Within MACE-MPA-0 (machine-learned potential), MnFe2CoNi8 in Pmmm is found to have a polycrystalline shear modulus in the Voigt-Reuss-Hill approximation of 99.49 GPa, a Young's modulus (Voigt–Reuss–Hill average) of 255.2 GPa, a VRH Poisson's ratio of 0.282, a speed of sound (longitudinal, polycrystalline) of 6.203 km s⁻¹, a transverse elastic wave velocity in the polycrystal of 3.416 km s⁻¹ and a θ_D from elastic constants of 505.4 K.
ordered Ta₀.₅Nb₀.₅P in Imm2 was studied in MACE-MPA-0 (machine-learned potential), where its polycrystalline shear modulus in the Voigt-Reuss-Hill approximation equals 122.3 GPa, its Young's modulus (Voigt–Reuss–Hill average) equals 306.5 GPa, its VRH Poisson's ratio equals 0.253, its speed of sound (longitudinal, polycrystalline) equals 6.412 km s⁻¹, its transverse elastic wave velocity in the polycrystal equals 3.687 km s⁻¹ and its θ_D from elastic constants equals 489.0 K.
L12 Ni3Pd in Pm-3m was studied in PET-OMat-S (machine-learned potential), where its polycrystalline shear modulus in the Voigt-Reuss-Hill approximation equals 79.97 GPa, its Young's modulus (Voigt–Reuss–Hill average) equals 210.1 GPa, its C11 equals 255.4 GPa, its C12 equals 153.9 GPa, its C44 equals 108.5 GPa and its VRH Poisson's ratio equals 0.314.
SnGe₅Te₆ in Pm was studied in PET-MAD-S 1.6 (machine-learned potential), where its polycrystalline shear modulus in the Voigt-Reuss-Hill approximation equals 20.50 GPa and its Young's modulus (Voigt–Reuss–Hill average) equals 49.28 GPa.
LaAlO3 in Imma was studied in DFT-PBEsol (remark: doubtful), where its polycrystalline shear modulus in the Voigt-Reuss-Hill approximation equals 81.59 GPa and its Young's modulus (Voigt–Reuss–Hill average) equals 214.9 GPa.
Within SevenNet-l3i5 (machine-learned potential), Al4P2AsSb in Pmm2 is found to have a polycrystalline shear modulus in the Voigt-Reuss-Hill approximation of 31.81 GPa and a Young's modulus (Voigt–Reuss–Hill average) of 81.94 GPa.
HfPtGe in F-43m (in the TiPtGe lattice) was studied in DFT-PBE, where its polycrystalline shear modulus in the Voigt-Reuss-Hill approximation equals 72.17 GPa, its Young's modulus (Voigt–Reuss–Hill average) equals 195.6 GPa, its C11 equals 294.0 GPa, its C12 equals 190.9 GPa and its C44 equals 90.42 GPa.
ordered BaTi₀.₅Zr₀.₅O₃ in P4/mmm was studied in PBEsol+U, where its polycrystalline shear modulus in the Voigt-Reuss-Hill approximation equals 105.3 GPa, its Young's modulus (Voigt–Reuss–Hill average) equals 261.4 GPa, its C11 equals 317.5 GPa, its C12 equals 92.26 GPa and its C13 equals 93.49 GPa.
ordered Mg₀.₈Zn₀.₂O in Immm was studied in DFT (LDA), where its polycrystalline shear modulus in the Voigt-Reuss-Hill approximation equals 122.0 GPa, its Young's modulus (Voigt–Reuss–Hill average) equals 299.0 GPa, its VRH Poisson's ratio equals 0.226, its speed of sound (longitudinal, polycrystalline) equals 8.818 km s⁻¹ and its transverse elastic wave velocity in the polycrystal equals 5.248 km s⁻¹.
CoAgSb₄ in P2₁/c was studied in SevenNet-l3i5 (machine-learned potential), where its polycrystalline shear modulus in the Voigt-Reuss-Hill approximation equals 16.06 GPa, its Young's modulus (Voigt–Reuss–Hill average) equals 44.81 GPa, its VRH Poisson's ratio equals 0.396, its speed of sound (longitudinal, polycrystalline) equals 3.455 km s⁻¹, its transverse elastic wave velocity in the polycrystal equals 1.436 km s⁻¹ and its θ_D from elastic constants equals 169.5 K.
KCoSe₂ in C2/c was studied in MACE-MPA-0 (machine-learned potential) (remark: not the ground state), where its polycrystalline shear modulus in the Voigt-Reuss-Hill approximation equals 7.11 GPa and its Young's modulus (Voigt–Reuss–Hill average) equals 18.89 GPa.
ordered Mg₀.₅Zn₀.₅Al₂Te₄ in F-43m was studied in MACE-MPA-0 (machine-learned potential), where its polycrystalline shear modulus in the Voigt-Reuss-Hill approximation equals 17.36 GPa, its Young's modulus (Voigt–Reuss–Hill average) equals 46.45 GPa, its C11 equals 59.26 GPa, its C12 equals 41.96 GPa, its C44 equals 27.60 GPa and its VRH Poisson's ratio equals 0.338.
Within PET-MAD-S 1.6 (machine-learned potential), Mg5S4Se in R3m is found to have a polycrystalline shear modulus in the Voigt-Reuss-Hill approximation of 20.22 GPa, a Young's modulus (Voigt–Reuss–Hill average) of 54.09 GPa, a C11 of 89.74 GPa, a C12 of 41.61 GPa, a C13 of 35.18 GPa and a C33 of 95.63 GPa.
Within MACE-MPA-0 (machine-learned potential), Sr3HfRuO7 in I4mm is found to have a polycrystalline shear modulus in the Voigt-Reuss-Hill approximation of 66.15 GPa, a Young's modulus (Voigt–Reuss–Hill average) of 170.7 GPa, a C11 of 240.7 GPa, a C12 of 70.82 GPa, a C13 of 90.51 GPa and a C33 of 237.4 GPa.
ordered In₂.₅Al₀.₅N₂As in Cm was studied in DFT-PBEsol (remark: doubtful), where its polycrystalline shear modulus in the Voigt-Reuss-Hill approximation equals 39.90 GPa, its Young's modulus (Voigt–Reuss–Hill average) equals 105.1 GPa, its VRH Poisson's ratio equals 0.317, its empirical-model Hv equals 6.025 GPa, its speed of sound (longitudinal, polycrystalline) equals 4.926 km s⁻¹ and its transverse elastic wave velocity in the polycrystal equals 2.550 km s⁻¹.
Within DFT (r2SCAN), Li₂VNbO₆ in R-3 (in the Li₂TaNbO₆ lattice) is found to have a polycrystalline shear modulus in the Voigt-Reuss-Hill approximation of 93.62 GPa, a Young's modulus (Voigt–Reuss–Hill average) of 218.3 GPa, a C11 of 220.5 GPa, a C12 of 17.10 GPa and a C13 of 66.99 GPa.
Within SevenNet-0 (machine-learned potential), LuTaO₄ in P2₁/c is found to have a polycrystalline shear modulus in the Voigt-Reuss-Hill approximation of 52.73 GPa, a Young's modulus (Voigt–Reuss–Hill average) of 128.7 GPa, a VRH Poisson's ratio of 0.220, a speed of sound (longitudinal, polycrystalline) of 3.978 km s⁻¹, a transverse elastic wave velocity in the polycrystal of 2.383 km s⁻¹ and a θ_D from elastic constants of 338.1 K.
SnSi4C5 in R3m was studied in PET-OMAD-S+D3(BJ) (machine-learned potential), where its polycrystalline shear modulus in the Voigt-Reuss-Hill approximation equals 144.4 GPa, its Young's modulus (Voigt–Reuss–Hill average) equals 348.6 GPa, its C11 equals 410.0 GPa, its C12 equals 109.4 GPa, its C13 equals 63.06 GPa and its C33 equals 495.0 GPa.
Ba2FeSnO6 in Fm-3m was studied in PET-OMat-S (machine-learned potential), where its polycrystalline shear modulus in the Voigt-Reuss-Hill approximation equals 62.06 GPa, its Young's modulus (Voigt–Reuss–Hill average) equals 156.8 GPa, its energy difference ΔE with respect to the P4/mmm phase equals 7.81 meV atom⁻¹, its VRH Poisson's ratio equals 0.264, its speed of sound (longitudinal, polycrystalline) equals 5.479 km s⁻¹ and its transverse elastic wave velocity in the polycrystal equals 3.104 km s⁻¹.
ordered GaP₀.₅As₀.₅ in P-4m2 was studied in SevenNet-l3i5+D3(BJ) (machine-learned potential), where its polycrystalline shear modulus in the Voigt-Reuss-Hill approximation equals 34.54 GPa, its Young's modulus (Voigt–Reuss–Hill average) equals 89.29 GPa, its C11 equals 125.3 GPa, its C12 equals 31.32 GPa, its C13 equals 56.86 GPa and its C33 equals 104.7 GPa.
In4SbAs3 in Cmmm was studied in SevenNet-l3i5 (machine-learned potential), where its polycrystalline shear modulus in the Voigt-Reuss-Hill approximation equals 17.49 GPa and its Young's modulus (Voigt–Reuss–Hill average) equals 47.42 GPa.
NiCuAl₂ in P4/mmm was studied in MACE-MPA-0 (machine-learned potential), where its polycrystalline shear modulus in the Voigt-Reuss-Hill approximation equals 50.85 GPa, its Young's modulus (Voigt–Reuss–Hill average) equals 136.8 GPa, its C11 equals 182.0 GPa, its C12 equals 128.7 GPa, its C13 equals 136.2 GPa and its C33 equals 162.6 GPa.
Within SevenNet-l3i5 (machine-learned potential), NiSi2 in Fm-3m is found to have a polycrystalline shear modulus in the Voigt-Reuss-Hill approximation of 17.16 GPa, a Young's modulus (Voigt–Reuss–Hill average) of 49.65 GPa, a C11 of 169.8 GPa, a C12 of 147.6 GPa and a C44 of 22.97 GPa.
Within SevenNet-0 (machine-learned potential), ordered ZnS₀.₅Se₀.₅ in P-4m2 is found to have a polycrystalline shear modulus in the Voigt-Reuss-Hill approximation of 25.62 GPa, a Young's modulus (Voigt–Reuss–Hill average) of 67.82 GPa, a C11 of 105.1 GPa, a C12 of 34.16 GPa, a C13 of 53.59 GPa and a C33 of 84.62 GPa.
Within GFN1-xTB (tight binding), Si is found to have a polycrystalline shear modulus in the Voigt-Reuss-Hill approximation of 46.80 GPa, a Young's modulus (Voigt–Reuss–Hill average) of 118.4 GPa, a C11 of 129.1 GPa, a C12 of 61.46 GPa, a C44 of 58.19 GPa and a VRH Poisson's ratio of 0.265. In experiments on Si (Fd-3m), the shear modulus is 65 GPa, the Young's modulus is 160 GPa (diamond), the C11 is 166 GPa (diamond, single crystal, pure), the C12 is 63.9 GPa (diamond cubic, single crystal, 300 K, picosecond acoustics phonon imaging), the C44 is 79.62 GPa (cubic, single crystal, 298 K) and the Poisson's ratio is 0.28 (diamond cubic, 300 K, (100) orientation).
HfZrGe2O8 in I-4 was studied in MACE-MPA-0+D3(BJ) (machine-learned potential), where its polycrystalline shear modulus in the Voigt-Reuss-Hill approximation equals 94.46 GPa, its Young's modulus (Voigt–Reuss–Hill average) equals 247.8 GPa, its C11 equals 400.2 GPa, its C12 equals 152.7 GPa, its C13 equals 141.4 GPa and its C33 equals 318.5 GPa.
Within MACE-MPA-0 (machine-learned potential), GeZrO₄ in P2₁/c is found to have a polycrystalline shear modulus in the Voigt-Reuss-Hill approximation of 94.74 GPa, a Young's modulus (Voigt–Reuss–Hill average) of 242.6 GPa and an energy difference ΔE with respect to the P-4m2 phase of -143.3 meV atom⁻¹.
Within PET-OMAD-S (machine-learned potential), HLuO₂ in Pmn2₁ is found to have a polycrystalline shear modulus in the Voigt-Reuss-Hill approximation of 59.59 GPa, a Young's modulus (Voigt–Reuss–Hill average) of 150.4 GPa, a VRH Poisson's ratio of 0.262, a speed of sound (longitudinal, polycrystalline) of 4.817 km s⁻¹, a transverse elastic wave velocity in the polycrystal of 2.737 km s⁻¹ and a θ_D from elastic constants of 409.2 K.
Within PET-MAD-S 1.6 (machine-learned potential), Sn₃Ge₅Si₄ in P3m1 is found to have a polycrystalline shear modulus in the Voigt-Reuss-Hill approximation of 35.47 GPa, a Young's modulus (Voigt–Reuss–Hill average) of 89.46 GPa, a C11 of 110.9 GPa, a C12 of 42.08 GPa, a C13 of 29.63 GPa and a C33 of 137.9 GPa.
Within PET-OMAD-S (machine-learned potential), TaVRe in Imma is found to have a polycrystalline shear modulus in the Voigt-Reuss-Hill approximation of 76.13 GPa, a Young's modulus (Voigt–Reuss–Hill average) of 206.4 GPa, a VRH Poisson's ratio of 0.356, a speed of sound (longitudinal, polycrystalline) of 4.747 km s⁻¹, a transverse elastic wave velocity in the polycrystal of 2.246 km s⁻¹ and a θ_D from elastic constants of 302.9 K.
Hf₃MoSi₄ in Pm was studied in PET-OMat-S (machine-learned potential), where its polycrystalline shear modulus in the Voigt-Reuss-Hill approximation equals 93.07 GPa and its Young's modulus (Voigt–Reuss–Hill average) equals 234.0 GPa.
Within SevenNet-l3i5 (machine-learned potential), RuCo in Cmmm (remark: doubtful: it relaxed to a cell whose proportions differ from the given one's by over 8%) is found to have a polycrystalline shear modulus in the Voigt-Reuss-Hill approximation of 85.48 GPa and a Young's modulus (Voigt–Reuss–Hill average) of 230.1 GPa.